Calculated properties

We ran LDA on Ag (Fm-3m) and found that its average band velocity magnitude at EF is 14.12 10⁵ m/s.

When TaNbAsP (Imm2) is calculated with GGA-PBEsol (remark: doubtful), the average band velocity magnitude at EF is 3.234 10⁵ m/s.

We ran GGA-PBEsol on AuCu3-type YSn3 and found that its average band velocity magnitude at EF is 7.185 10⁵ m/s.

We ran GGA-PBEsol on Fe3Si (Fm-3m) and found that its average band velocity magnitude at EF is 2.268 10⁵ m/s and its largest local magnetic moment (spin contribution) is 2.468 Bohr magnetons. Experimentally, it has an ordered moment of 1.35 μB (DO3 ordered, for Fe, polarized neutron diffraction).